2H delafossite CuCrO₂, (0001) biaxial strain, ε = -1.5% / hybrid DFT (HSE06) / net magnetic moment μ 0.75 μB per atom
tetragonal CaZr₂Mo (P4/mmm, #123) / TM / formation energy per atom 0.16 eV/atom
YRh2P2 (P4/nmm) / SevenNet-l3i5 (machine-learned potential) / wavenumber of the lowest-lying optical phonon at the Brillouin zone centre (negative if imaginary) 63.84 cm⁻¹
HfIr5Al4 (P4/mmm), +2.25% uniaxial strain along [001] / DFT (r2SCAN) / calculated E_gap 0.00 eV
orthorhombic Au₆ZnGa (Cmmm, #65) / DFT (LDA) / electronic DOS in a window of about ±0.4 eV centered on the Fermi energy 0.279 states/eV per atom
tetragonal RhCuAl₂ (P4/mmm, #123) / BEEF-vdW / electronic DOS in a window of about ±0.2 eV centered on the Fermi energy 0.315 states/eV per atom / mean Fermi speed 6.996 10⁵ m/s
orthorhombic ordered ZnSe₀.₁₂₅Te₀.₈₇₅ (Pmm2, #25), +2.4% [100]/[001] shear strain / BEEF-vdW / calculated direct gap Eg,dir 0.999 eV
tetragonal WAlGe (I4mm, #107) / SCAN / electronic DOS in a window of about ±0.2 eV centered on the Fermi energy 0.474 states/eV per atom / mean Fermi speed 3.859 10⁵ m/s
D022 NbAl₃ (I4/mmm, #139) / HISS / calculated E_gap 0.00 eV [experiment: NbAl3 (tI8 (Al3Ti type), I4/mmm): band gap = 0 eV (a metal, no gap)]
trigonal SiO₂ (P3̄m1, #164) / PET-OMat-S+D3(BJ) (machine-learned potential) / compression modulus 111 GPa [experiment: SiO2 (amorphous, fused silica): bulk modulus = 36.6 GPa]
orthorhombic ordered LaP₀.₅As₀.₅ (Imma, #74) / DFT (PBEsol) / crystal density 5.773 g/cm³ / ⟨dNN⟩ 3.010 Å / unit cell dimension a 8.546 Å / cell length b 12.09 Å / cell length c 8.548 Å
tetragonal TlAlPo₂ (I4/mcm, #140) / DFT (LDA) / formation energy per atom -0.25 eV/atom
orthorhombic Pt₃Fe₃Cu₂ (Cmmm, #65) / DFT (LDA) / net magnetic moment μ 1.25 μB per atom
RbYbSe2 (R-3m), +0.5% biaxial strain in the (0001) plane / DFT (r2SCAN) (remark: doubtful: two programs disagree under PBEsol; 4f levels left out) / calculated E_gap 2.44 eV
Sn2CdS3 (Cmmm), Cmmm order / DFT (PBEsol) / electronic DOS in a window of about ±0.4 eV centered on the Fermi energy 0.152 states/eV per atom / arithmetic mean of the Voigt and Reuss shear moduli 30.09 GPa / E_Hill 78.39 GPa / highest phonon frequency at q = 0 for the cell used in the calculation 210.4 cm⁻¹ / total energy with respect to the I4/mmm-ordered phase 6.150 meV/atom / νH 0.303
cubic ZrAgZn₂ (Fm3̄m, #225) / rSCAN / electronic DOS in a window of about ±0.2 eV centered on the Fermi energy 0.431 states/eV per atom / mean Fermi speed 5.352 10⁵ m/s
CsCl-type FeSi, ε_[001] = -1%, uniaxial / PET-OMAD-S (machine-learned potential) / volume per atom 10.2 Å^3/atom
rhombohedral NaAlS₂ (R3m, #160) / vdW-DF-C09 (remark: doubtful: it includes the strain energy of another functional's geometry) / formation energy per atom -1.31 eV/atom
hexagonal MoFe₇ (P6̄m2, #187) / vdW-DF-C09 / net magnetic moment μ 0.00 μB per atom
trigonal NaInHfF₆ (P312, #149), (101̄0) biaxial strain, ε = +2% / DFT (PBEsol) / volume per atom 18.5 Å^3/atom
tetragonal TiCo₄Al₃ (I4/mmm, #139), under 12 GPa pressure / PET-OMat-S (machine-learned potential) / volume per atom 11.3 Å^3/atom
C40 TiSi₂ (P6₂22, #180), ε_[11̄00] = +1.5%, uniaxial / DFT (r2SCAN) / volume per atom 14.1 Å^3/atom [experiment: unstrained TiSi2 (Fddd): volume = 14.14 Å³/atom (diffraction)]
tetragonal Sn₃Sb (I4̄2d, #122) / DFT (PBEsol) (remark: without LO-TO splitting) / ω_max(Γ) 129 cm⁻¹
trigonal Ni₃Au₆Sn₂Bi (P3m1, #156) / HSE03 / electronic DOS in a window of about ±0.4 eV centered on the Fermi energy 0.391 states/eV per atom
trigonal MnZnS₂ (P3m1, #156), ferromagnetic / DFT (PBEsol) / calculated E_gap 0.18 eV
rhombohedral CoIn₂TiO₆ (R3, #146) / DFT (PBEsol) (remark: doubtful: the gap is so narrow that the bands may be inverted) / electron effective mass m* 3.26 m0
monoclinic La₄OsRhFe₂Si₈ (Cm, #8), ε_biax = +1.5% in the (001) plane, all other strains zero / DFT (r2SCAN) / electronic DOS in a window of about ±0.4 eV centered on the Fermi energy 0.465 states/eV per atom / strain energy 7.649 meV/atom / avg. in-plane stress (+ = tension) 4.336 GPa
tetragonal TiNb₄ (I4/m, #87) / DFT (LDA) / electronic DOS in a window of about ±0.2 eV centered on the Fermi energy 1.620 states/eV per atom
cubic SrSiCl₆ (Fm3̄m, #225), in the BaSiCl₆ lattice / DFT (PBEsol) / electron effective mass m* 0.47 m0
tetragonal Ni₅LiP (P4/mmm, #123), ε_[110] = +3%, uniaxial / hybrid DFT (HSE06) / calculated E_gap 0.00 eV
trigonal CdPtF₆ (P3̄1c, #163) / MACE-MPA-0 (machine-learned potential) / elastic constant C44 24.53 GPa / νH 0.307 / longitudinal sound velocity vl (polycrystalline) 2.968 km s⁻¹ / isotropic aggregate VS 1.567 km s⁻¹ / ΘD (elastic) 213.5 K
ErAlH6 (R-3m) / hybrid DFT (HSE06) (remark: doubtful) / calculated E_gap 2.91 eV